First-principles data

Crystal, Space group, Functional, Remark, Formation enthalpy [eV/atom], observed
ZrP2, Pnma, PBEsol, -, -1.10, -
LaBiGa2O6, P4/mmm, SevenNet-l3i5 (machine-learned potential), -, -1.97, -
ordered HgS0.875Se0.125, P3m1, PBE+D3, doubtful: it includes the strain energy of another functional's geometry, -0.16, -
TaReS4, P-6m2, LDA, doubtful: it includes the strain energy of another functional's geometry, -0.86, -
IrNiGe2, Pmn2_1, revPBE, doubtful: it includes the strain energy of another functional's geometry, -0.30, -
C15 ScNi2, -, PBE, -, -0.53, "formation enthalpy = -129 kJ/mol (powder, direct synthesis calorimetry)"
ordered Cd0.5Zn0.5SnO2, Pmm2, MACE-MPA-0 (machine-learned potential), doubtful: it relaxed to a cell whose proportions differ from the given one's by over 8%, -1.23, -
ordered GaAs0.8Sb0.2, Cm, r2SCAN+D3(BJ), doubtful: it includes the strain energy of another functional's geometry, -0.38, -
ReRu, R-3m, PBE, -, 0.05, -
Pt4Ni2Ge2Si, Amm2, PBEsol, -, -0.49, -
LiAuTa2O6, R3, PBE, -, -2.19, -
ferruccite (NaBF4), Cmcm, PET-MAD-S 1.6 (machine-learned potential), -, -3.20, "formation enthalpy = -1845 kJ/mol (298 K, Kubaschewski's thermochemical tables)"